Calculated properties

- ZB gallium monoarsenide, pressure: 6 GPa: HSE06@PBE computed band gap 1.90 eV [experiment: GaAs (F-43m) at ambient pressure: band gap = 1.43 eV (bulk)]
- Ti2Ga (space group P63/mmc), (0001) in-plane biaxial strain of -4.5%: DFT (PBEsol) density of states within about 0.2 eV of the Fermi level 0.918 states/eV per atom, Drude plasma energy (mean over directions) 3.487 eV, Drude plasma energy (in the basal plane) 3.145 eV, Drude plasma energy (along c) 4.085 eV, resistivity times mean free path, ρλ (mean over directions) 11.94 10⁻¹⁶ Ω m², resistivity times mean free path, ρλ (in the basal plane) 13.86 10⁻¹⁶ Ω m²
- Ti3Ta3Al2 (space group R32): DFT (r2SCAN) elastic constant C33 192.1 GPa, elastic constant C44 67.46 GPa, Poisson's ratio (Hill average) 0.340, longitudinal speed of sound in a polycrystal 4.895 km/s, transverse speed of sound in a polycrystal 2.410 km/s, elastic Debye temperature 313.7 K
- InBPSb (space group R3m), (0001) in-plane biaxial strain of -1.5%: r2SCAN+rVV10 volume 21.2 Å³ per atom
- ordered In0.75Ga0.25P (space group P-43m): DFT (PBEsol) shear modulus (Hill average) 36.26 GPa, Young's modulus (Hill average) 92.88 GPa, highest zone-centre vibration of the computed cell 327.2 cm⁻¹, energy of mixing from InP and GaP in the F-43m structure 16.00 meV/atom, Poisson's ratio (Hill average) 0.281, Vickers hardness (empirical estimate) 5.475 GPa
- perovskite potassium trifluoromagnesate, (001) in-plane biaxial strain of +2.4%: DFT (PBEsol) lowest optical phonon at the zone centre (negative if imaginary) 125.7 cm⁻¹, mean lattice thermal conductivity at 300 K 4.810 W/(m K), lattice thermal conductivity across the c axis at 300 K 4.304 W/(m K), lattice thermal conductivity along the c axis at 300 K 5.824 W/(m K), mean lattice thermal conductivity at 300 K with a single isotope of each element 4.860 W/(m K) [experiment: unstrained KMgF3 (Pm-3m): thermal conductivity = 10 W/(m K) (295 K)]
- CaSi2Ge2 (space group P-3m1): MACE-MPA-0 (machine-learned potential) elastic constant C44 34.27 GPa, Poisson's ratio (Hill average) 0.396
- CsCl-type MgAg, (110) in-plane biaxial strain of +2.4%: DFT (PBE) volume 19.1 Å³ per atom [experiment: unstrained MgAg (Pm-3m): volume = 18.16 Å³/atom (diffraction)]
- VSb2 (vanadium diantimonide) (space group I4/mcm): DFT (LDA) formation energy -0.13 eV per atom
- BAlN2 (space group R-3m): DFT (PBEsol) computed smallest direct gap 3.476 eV
- LaI2 (lanthanum diiodide) (space group Fm-3m): DFT (PBE) density of states within about 0.2 eV of the Fermi level 1.992 states/eV per atom, mean Fermi velocity 1.340 10⁵ m/s
- TaMo2N3 (space group P-62m): DFT (PBEsol) elastic constant C33 797.6 GPa, elastic constant C44 137.9 GPa, Drude plasma energy (mean over directions) 5.481 eV, Drude plasma energy (in the basal plane) 5.381 eV, Drude plasma energy (along c) 5.676 eV, resistivity times mean free path, ρλ (mean over directions) 8.157 10⁻¹⁶ Ω m²